First-principles data

In$_4$Se$_3$S, isolated sheet by PBE+D3(BJ) (remark: doubtful) => electron affinity 4.59 eV
hcp Ni (P6$_3$/mmc, #194), [1$\bar{1}$00] axis strained uniaxially by +1.6% by MACE-MPA-0 (machine-learned potential) => softest optical mode frequency at q = 0 (negative if unstable) 133.7 cm-1
SiGe (Imm2), -2.25% biaxial strain in the (100) plane by GFN1-xTB (tight binding) => elastic strain energy 10.93 meV per atom, average in-plane stress (tensile positive) -3.326 GPa
InGaTe2 (P-6m2) by GW (G0W0 from PBE) (remark: doubtful: the step to a band edge, which was taken from another method's bands, may not hold here) => theoretical bandgap 0.78 eV
Cu$_3$TaAs$_2$I$_2$ (Cmm2, #35), -1.5% (010) biaxial strain by PET-MAD-S 1.6 (machine-learned potential) => elastic strain energy 2.424 meV per atom, average in-plane stress (tensile positive) -1.042 GPa
Pr$_3$NiGe$_2$ (Pnma, #62) by GGA-PBE => average volume per atom 25.2 Å³ per atom
spinel FeCr$_2$S$_4$, P = 8 GPa by vdW-DF-cx => magnetic moment per atom 0.29 μB per atom; vs experiment: FeCr2S4 (Fd-3m): net moment = 0.269 μB/atom (at 4.2 K, by magnetometry, on a single crystal)
La$_2$Cl$_3$Br$_3$ (Pm, #6), strained +5.4% in shear between [010] and [001] by rSCAN => theoretical bandgap 3.84 eV
Si$_5$Ge$_4$Sn (R3m, #160), P = 1 GPa by LDA => average volume per atom 21.9 Å³ per atom
MnNi2Si (Fm-3m) by GGA-PBEsol => density of states N(E) averaged over approximately E$_F$ ± 0.2 eV 0.684 states/eV per atom, ⟨v$_F$⟩ 3.907 10⁵ m/s, spin polarization P close to the Fermi level -30.66 %, largest atomic spin magnetic moment 3.215 μB, directionally averaged bare plasma frequency 5.809 eV, direction-averaged ρλ 7.520 10⁻¹⁶ Ω m²
CuBiPCl (P3m1, #156) by PBE+D3(BJ) (remark: without LO-TO splitting) => highest Γ-point phonon frequency 287 cm-1
CsTiICl$_2$ (P4/mmm, #123), [100] axis strained uniaxially by -1.5% by LDA (VWN) => density of states N(E) averaged over approximately E$_F$ ± 0.2 eV 0.835 states/eV per atom, spin polarization P close to the Fermi level 99.01 %, largest atomic spin magnetic moment 1.522 μB
LiCoSc2 (Fm-3m), on the lattice of LiRhSc2 by LDA => magnetic moment per atom 0.00 μB per atom
trigonal YLuAl2O6 (P-3m1, no. 164), (10-10) biaxial strain, ε = -1% by r²SCAN => average volume per atom 11.4 Å³ per atom
Na$_2$ClBr (R$\bar{3}$m, #166) by GGA-PBEsol => K$_0$ 24 GPa
MoFe$_2$Al (Fm$\bar{3}$m, #225) by MACE-MPA-0 (machine-learned potential) (remark: without LO-TO splitting) => highest Γ-point phonon frequency 344 cm-1